Computed values

| compound | symmetry | case | method | result | measured |
|---|---|---|---|---|---|
| tetragonal Ag (metallic silver) | I4/mmm, tetragonal | - | DFT (PBE) | theoretical density 9.966 g/cc; average nearest-neighbour interatomic distance 2.863 angstrom; lattice constant a 3.397 angstrom; c-axis length 3.116 angstrom; mean bond length between the Ag site and its 14 nearest neighbours 3.051 angstrom | Ag (Fm-3m): density 10.5 g/cm³ (pure) |
| orthorhombic HfV₂TiSi₄ | Pmm2, orthorhombic | at a pressure of 10 GPa | DFT (PBEsol) | theoretical density 6.887 g/cc; average nearest-neighbour interatomic distance 2.517 angstrom; mean bond length between the V site and its 12 nearest neighbours 2.672 angstrom | - |
| tetragonal CdSnSe₂ | P4mm, tetragonal | - | rev-vdW-DF2 | theoretical density 5.949 g/cc; average nearest-neighbour interatomic distance 2.773 angstrom; lattice constant a 5.252 angstrom; c-axis length 3.938 angstrom; mean bond length between the Se site and its 4 nearest neighbours 2.835 angstrom | - |
| hexagonal YAlO3 | P63/mmc | - | DFT (PBEsol) | theoretical density 4.665 g/cc; average nearest-neighbour interatomic distance 1.931 angstrom; lattice constant a 3.444 angstrom; c-axis length 11.36 angstrom; minimum distance from Al to any other atom 1.809 angstrom | a = 3.68, c = 10.52 Å (diffraction); YAlO3 (perovskite, Pnma): density 5.37 g/cm³ (single crystal) |
| hexagonal MoP (molybdenum monophosphide) | P6₃/mmc, hexagonal | - | DFT (PBE) | theoretical density 7.231 g/cc; average nearest-neighbour interatomic distance 2.465 angstrom; lattice constant a 3.233 angstrom; c-axis length 6.441 angstrom; mean bond length between the P site and its 6 nearest neighbours 2.465 angstrom | MoP (P-6m2): density 7.34 g/cm³ |
| monoclinic HfTiVN₃ | C2/m, monoclinic | - | DFT (PBE) | theoretical density 8.700 g/cc; average nearest-neighbour interatomic distance 2.110 angstrom; lattice constant a 5.294 angstrom; length of lattice vector b 9.236 angstrom; c-axis length 5.281 angstrom; interaxial angle β in the conventional cell 109.2 deg | - |
| cubic ordered In₀.₂₅Ga₀.₇₅N | Pm-3m, cubic | - | DFT (PBEsol) | theoretical density 7.648 g/cc; average nearest-neighbour interatomic distance 2.177 angstrom; lattice constant a 4.353 angstrom; mean bond length between the Ga site and its 6 nearest neighbours 2.177 angstrom | - |
| simple cubic elemental silicon | - | - | DFT (r2SCAN) | theoretical density 2.893 g/cc; average nearest-neighbour interatomic distance 2.526 angstrom; lattice constant a 2.526 angstrom; mean bond length between the Si site and its 6 nearest neighbours 2.526 angstrom | Si (diamond, Fd-3m): density 2.329 g/cm³ (300 K) |